formula; space group; system; functional; result; experiment
Y3C2Br; P-3m1; +1.5% biaxial strain in the (0001) plane; DFT-LDA; lattice strain Δd/d_0 of the (0001) planes -0.906 %; -
tetragonal GdRu2Si2; #139; -; r2SCAN meta-GGA; "DOS near E_F (about ±0.2 eV) 0.463 states/eV per atom; spin polarisation in the vicinity of the Fermi level -9.56 %; maximum local spin moment 6.832 Bohr magnetons"; ordered moment = 6.98 μB (tetragonal ThCr2Si2-type, for Gd, 5 K, neutron powder diffraction)
Mn6ZnGaN2; Fm-3m; -; DFT (PBE); magnetization M 0.73 Bohr magnetons per atom; -
tetragonal WTeO6; #99; -; r2SCAN meta-GGA; electron effective mass 0.25 mₑ; -
NiAs-type MgSe; P63/mmc; -; rSCAN; ΔE_f -1.45 eV atom⁻¹; MgSe (Fm-3m): formation enthalpy = -293 kJ/mol, or -1.52 eV/atom (powder, tabulated experimental enthalpy)
tetragonal Ce2RuAlO6; #87; -; MACE-MPA-0 (machine-learned potential); mean atomic volume 11.6 A^3/atom; -
cubic BaCl2; -; +0.5% [001] uniaxial strain; DFT-LDA; "E_strain 0.084 meV/atom; uniaxial stress σ (positive in tension) 0.222 GPa"; -
orthorhombic ScIn2GaN4; #65; -; PBE+rVV10L; computed minimum direct band gap 0.505 eV; -